First-principles data

At the HSE06 hybrid DFT level, Cs3MnO4 (I-42m) (on the lattice of Cs3ReO4) shows a net magnetic moment of 0.2 μB per atom.

At the HSE06 hybrid DFT level, B7AlAs2Sb6 (Pm) shows a theoretical smallest direct gap of 0.523 eV.

At the r2SCAN meta-GGA level, the copper cadmium scandium telluride CuCd2ScTe4 (I-42m) (at the lattice parameters of CuCd2GaTe4) shows a bulk modulus of 56 GPa.

According to DFT (PBEsol), the platinum gold telluride Pt2AuTe6 (P-31m) (remark: without LO-TO splitting) has a highest zone-center phonon frequency of 164 cm⁻¹.

At the HSE06 hybrid DFT level, Na2FeRuO6 (R-3) (remark: doubtful) shows a net magnetic moment of 0.2 μB per atom.

According to r2SCAN+SOC, Hf2BAs (Cmcm) has a theoretical band gap of 0.0 eV.

At the PET-OMat-S (machine-learned potential) level, the Ni-Co-Cu compound Ni2Co5Cu (Cmmm) shows a bulk modulus of 186 GPa.

At the PBEsol+DMFT level, the vanadium tin telluride VSn4Te10 (P-3m1) (uniaxially strained by -1% along [11-20]) shows a largest lasting moment of a d shell in the paramagnet of 2.519 μB and a largest instantaneous moment of a d shell of 2.834 μB.

According to GAM, Al6N2P3As (P3m1) (at 8 gigapascals) has a reflectance at 589 nm of 24.69 %, a refractive index at 589 nm of 2.971, an extinction coefficient at 589 nm of 0.111, a refractive index at 193 nm of 1.974 and an extinction coefficient at 193 nm of 2.563.

At the DFT (PBEsol) level, the scandium aluminum gallium nitride Sc2Al2GaN5 (R-3m) shows a formation energy of -1.3 eV per atom.

At the HSE06 hybrid DFT level, Cu2CdGeS2Te2 (Fmm2) (uniaxially strained by -0.75% along [001]) shows a volume of 24 Å³ per atom.

According to DFT (PBEsol), the Mn-Co-Cd compound Mn5Co6Cd (Cmmm) has a volume of 12 Å³ per atom.

At the DFT (PBEsol) level, Rb2MnF4 (I4/mmm) shows a shear modulus (Hill average) of 19.38 GPa, a Young's modulus (Hill average) of 50.73 GPa, an elastic constant C11 of 78.40 GPa, an elastic constant C12 of 23.71 GPa, an elastic constant C13 of 29.24 GPa and an elastic constant C33 of 76.82 GPa.

At the GFN1-xTB (tight binding) level, rutile RuO2 shows a volume of 11 Å³ per atom. Experiment gives it a volume of 10.45 Å³/atom (diffraction).

According to r2SCAN meta-GGA, the Ti-Ta-Mn compound Ti3TaMn4 (Fmmm) has a volume of 13 Å³ per atom.

At the r2SCAN meta-GGA level, the Sr-Pt-Al compound SrPtAl2 (P21/m) shows a volume of 22 Å³ per atom.

According to HSE06 hybrid DFT, the potassium sodium uranium chloride KNaUCl6 (Cm) has a net magnetic moment of 0.2 μB per atom.

At the r2SCAN meta-GGA level, the potassium silver ruthenium chloride KAgRuCl6 (P312) shows a lattice constant a of 6.664 Å, a lattice constant c of 6.597 Å, a density of 3.015 g/cm³ and a mean distance to the nearest neighbour of 2.466 Å.

According to MACE-MPA-0 (machine-learned potential), BaGe7P12 (R-3) (+1% biaxial strain in the (0001) plane) has an energy relative to the unstrained cell of 1.409 meV/atom and a mean in-plane stress, positive in tension of 1.011 GPa.

According to r2SCAN meta-GGA, the barium yttrium oxide Ba2Y2O5 (P4/mmm) has a mean electron effective mass of 0.71 electron masses.

According to r2SCAN meta-GGA, Sr2GeO2S2 (C2/m) has a formation energy of -2.1 eV per atom.

According to DFT-LDA, Zn4NiMnGa2 (P4/mmm) (remark: not the ground state) has a net magnetic moment of 0.4 μB per atom.

According to r2SCAN meta-GGA, LaBi2O4I (P4/mmm) has a formation energy of -2.1 eV per atom.

According to DFT (PBEsol), the Pd-Co-Pt-Ni compound PdCo2Pt5Ni2 (P2/m) has a lowest optical phonon at the zone centre (negative if imaginary) of 52.67 cm⁻¹.

At the r2SCAN meta-GGA level, the Ag-Cu-Co-Sn compound AgCu4CoSn2 (Pmm2) (remark: doubtful: the cells may be in different spin or electronic states, so their differences needn't come from the stated change) shows a net magnetic moment of 0.2 μB per atom.

At the DFT (PBEsol) level, Al2Ga3N3As2 (C2) ((001)-plane biaxial strain: -3%) shows a volume of 14 Å³ per atom.

At the DFT (PBEsol) level, the Fe-Co compound FeCo3 (Pmmn) (at 5 gigapascals) shows a net magnetic moment of 1.0 μB per atom.

At the DFT (PBEsol) level, U2CoPtSn (Pmc21) shows a lattice constant a of 3.341 Å, a lattice constant b of 7.457 Å, a lattice constant c of 7.685 Å, a density of 14.72 g/cm³ and a mean distance to the nearest neighbour of 2.683 Å.

According to DFT-LDA, the Nb-Ir compound NbIr2 (C2/m) has a formation energy of -0.4 eV per atom.

At the rev-vdW-DF2 level, W2SSe3 (Cm) shows a theoretical band gap of 0.9 eV.

According to DFT (PBEsol), rhombohedral LaGaO3 (R-3c) (at 4.5 gigapascals) has a volume of 11 Å³ per atom. Measurements on LaGaO3 (R-3c) at ambient pressure find a volume of 11.91 Å³/atom (diffraction).

According to PET-OMat-S (machine-learned potential), the La-Ni-Mn-Ga compound La2Ni3MnGa4 (P-4m2) has a bulk modulus of 87 GPa.